| compound | symmetry | case | theory | remark | result | experimental value |
|---|---|---|---|---|---|---|
| SrSiF6 | R-3 | - | r²SCAN+U, at the ground state's structure | - | estimated depth of the Eu²⁺ 5d level below the conduction band minimum 0.85 eV | - |
| rhombohedral ScAlN₂ | R3̄m | - | r2SCAN meta-GGA | - | enthalpy of formation -1.72 eV atom⁻¹ | - |
| rhombohedral AgTaO₃ | R3̄c | - | r²SCAN+rVV10 | - | enthalpy of formation -2.27 eV atom⁻¹ | - |
| tetragonal SrNi₂Ge₂ (001) surface | I4/mmm | non-spin-polarized | r²SCAN+rVV10 | - | surface energy 1.26 J/m^2 | - |
| CuTe2Br | P21/c | - | HSE06 hybrid DFT | - | computed direct band gap 1.58 eV | optical gap 1.2 eV (single crystal, 298 K, spectral reflectance) |
| orthorhombic ThAu₂Hg | Cmcm | - | r2SCAN meta-GGA | - | enthalpy of formation -0.61 eV atom⁻¹ | - |
| AsTeI | P21/m | (001) surface | r²SCAN+rVV10 | - | electron affinity χ at the slab's level of theory 4.56 eV; ionization potential (same functional as the slab calculation) 5.58 eV | - |
| orthorhombic CsNiRu₂Sb₃ | Immm | - | r²SCAN+rVV10 | - | enthalpy of formation -0.18 eV atom⁻¹ | - |
| Cd3In2O6 | C2/m | - | r2SCAN meta-GGA | - | enthalpy of formation -1.46 eV atom⁻¹ | - |
| tetragonal Cs₃BeF₅ | I4/mcm | - | HSE06 hybrid DFT | - | computed E_g 8.04 eV | - |
| tetragonal PbZr₃Si₄O₁₆ | I4̄2d | - | r²SCAN+rVV10 | - | total magnetic moment per atom 0.00 μ_B/atom | - |
| paraelectric BaAl₂O₄ | - | - | r²SCAN+rVV10 | - | enthalpy of formation -3.36 eV atom⁻¹ | BaAl2O4 (P63): formation enthalpy -3.441 eV/atom (298 K, Kubaschewski's thermochemical tables) |
| rhombohedral Al₄C₃ | - | - | a fit to the RPA's screening (on r²SCAN's bands) | - | screening parameter μ 1.33 Å⁻¹ | - |
| Pd overlayer on Rh/Ag(111) | - | - | PBE | - | ε_d − E_F -1.91 eV; lowest second-layer exchange energy -0.12 eV; upward shift of OH from the scaling line -0.22 eV; oxygen reduction overpotential 1.34 V | - |
| monoclinic RhPdSi₂ | P2₁/c | - | r2SCAN meta-GGA | - | ρ 7.74 g/cm³; formation energy with respect to competing phases 6 meV atom⁻¹; cohesive energy (E_coh) 5.42 eV atom⁻¹; electronic DOS g(E_F) 0.21 per eV per atom | - |
| tetragonal GdTiAs | I4/mmm | - | r2SCAN meta-GGA | - | total magnetic moment per atom 0.00 μ_B/atom | - |
| Ti/AlN(11 ML)/GaN at −2.1% strain with In in channel plane 2 | - | - | LDA | planes in order from the GaN | sheet density 43.4 10¹²/cm²; averaged barrier height φ_avg 1.52 eV; buckling of the flattest nitride plane 0.57 Å; depth of the two-dimensional electron gas 3.39 Å; subband spacing 1.13 eV | - |
| MgZn₃Se₃Te grown cation layer first on In₂PAs strained by −0.3%, with As–Zn pairs incorporated | - | - | LDA | positive if it keeps its carrier in the second material | conduction-band offset ΔE_c 0.283 eV | - |
| hexagonal BiTeCl | P6₃mc | - | rev-vdW-DF2 | - | computed direct band gap 1.16 eV | band gap 0.7 eV (polar hexagonal layered, optical spectroscopy) |
| Ta3MnIn2 | P4mm | - | r2SCAN meta-GGA | - | enthalpy of formation 0.12 eV atom⁻¹ | - |
| Br/Ge₃Si₂/H stack (1.2E13 e⁻/cm²) | - | - | LDA (charged gate) | - | energy-gap Stark shift 167 meV; capacitive equivalent oxide thickness (CET) 1.61 nm | - |
| Cl–Si–Si–CH3 dimers at +1% strain | - | - | DFT (PBE) | - | strain and steric energy 0.07 eV per dimer; ionisation energy 4.77 eV | - |
| ZB-BN of thickness 10 µm with 1 × 10¹⁶ dopants per cm³ | - | - | PBE bands corrected to HSE06 with PBE electron-phonon scattering, in energy-diffusion and device equations | - | reverse bias at breakdown 3120 V | - |
| monoclinic TlAlI₄ | P2₁/m | - | HSE06 hybrid DFT | - | computed direct band gap 3.70 eV | - |
| InSb subjected to a strain of −0.3% | - | - | DFT (PBEsol) | - | formation energy with respect to the binary compounds 0.0 meV atom⁻¹ | - |
| tetragonal CdBrCl | I4/m | - | HSE06 hybrid DFT | - | computed E_g 4.09 eV | - |
| BaRh2 | Fd-3m | - | r2SCAN meta-GGA | - | total magnetic moment per atom 0.19 μ_B/atom | - |
| BaCu2S2 | C2/m | - | HSE06 hybrid DFT | - | computed E_g 1.68 eV | BaCu2S2 (phase not stated): band gap 2.3 eV |
| rhombohedral Li₂Al₃AsO₈ (022̄1) surface | R3̄m | - | r2SCAN meta-GGA | may be polar | surface energy 1.73 J/m^2 | - |
| CaThSi2 | Pmmn | - | r²SCAN+rVV10 | - | average volume per atom 23.8 Å³ per atom | - |
| hexagonal La₂TbAl₆ | P6/mmm | - | r2SCAN meta-GGA | - | average volume per atom 23.3 Å³ per atom | - |
| vanadinite (Pb₅V₃O₁₂Cl) | - | - | HSE06 hybrid DFT | - | computed direct band gap 3.98 eV | band gap 2.99 eV (powder, diffuse reflectance) |